* SrInBi (space group No. 156): WC (remark: without LO-TO splitting) highest zone-center phonon frequency 123 cm⁻¹
* Na₂PbSnCl₆ (space group No. 146), ε_[0001] = -1%, uniaxial: r²SCAN (remark: without LO-TO splitting) highest zone-center phonon frequency 231 cm⁻¹
* Rb₂LuAgCl₆ (space group No. 225): HSE06 (remark: without LO-TO splitting) highest zone-center phonon frequency 299 cm⁻¹
* ZnPbP₂ (space group No. 122), +3% biaxial strain in (001), no Poisson relaxation: LDA (remark: without LO-TO splitting) highest zone-center phonon frequency 319 cm⁻¹
* lutetium orthoniobate (space group No. 36): r²SCAN (remark: without LO-TO splitting) highest zone-center phonon frequency 894 cm⁻¹
* infinite-layer CaCuO₂, +3% biaxial strain parallel to (100): HSE06 (remark: without LO-TO splitting) highest zone-center phonon frequency 654 cm⁻¹ [lab value: CaCuO2 (infinite-layer, P4/mmm): highest zone-centre phonon 573 cm⁻¹ (film, 300 K, infrared reflectivity)]
* germanium(II) oxide (space group No. 44): r2SCAN+rVV10 (remark: without LO-TO splitting) highest zone-center phonon frequency 643 cm⁻¹
* ZnPb₃S₃Se (space group No. 160), in the unit cell of SnPb₃S₃Se: r²SCAN (remark: doubtful: a control may not isolate what it is meant to, or may not be quite as described; without LO-TO splitting) highest zone-center phonon frequency 231 cm⁻¹